## Al4GaN5 (#119)
PET-OMAD-S+D3(BJ) (machine-learned potential) results
volume: 10.5 Å3/atom

## C9H9NO2 (#2), -1.2% isotropic strain within the (001) plane
HSE06+D3 results
volume: 8.9 Å3/atom
measured: unstrained C9H9NO2 (P-1): volume = 9.20 Å³/atom (150 K, diffraction)

## Mg2Y3Sn (#164), +1.2% isotropic strain within the (0001) plane
r2SCAN results
volume: 27.3 Å3/atom

## Fe3Co3PdNi5 (Pmm2), at 8 GPa
EAM (force field) results
volume: 11.0 Å3/atom

## PbPtO4 (I41md)
HSE06 results
volume: 12.2 Å3/atom

## Lu3ScSb4 (#221), +1.5% uniaxial deformation along [111]
r2SCAN results
volume: 27.5 Å3/atom

## Ta3CoAu2Zn6 (#65)
r2SCAN+rVV10 results
remark: not the ground state
volume: 15.0 Å3/atom

## In3Al4AsBi6 (#160)
PET-OMat-S+D3(BJ) (machine-learned potential) results
volume: 33.4 Å3/atom

## Cr3Co (#223), +0.8% uniaxial deformation along [001]
PBEsol results
volume: 10.9 Å3/atom

## Ni3Ga (#139)
HISS results
volume: 10.9 Å3/atom

## IrCoAl2 (#123), +2% isotropic strain within the (001) plane
PBEsol results
volume: 12.7 Å3/atom

## Hf9Ni11 (#87), pressure: 4 GPa
PBEsol results
volume: 14.8 Å3/atom

## In3Al3P2As4 (#156), -1.5% isotropic strain within the (0001) plane
r2SCAN results
volume: 24.1 Å3/atom

## Cs2VCl5Br (#107)
PBEsol results
volume: 29.4 Å3/atom

## Ga3B3As4Sb2 (#156)
PBEsol results
volume: 19.7 Å3/atom

## ZrSn3S7Te (#156)
rev-vdW-DF2 results
volume: 23.9 Å3/atom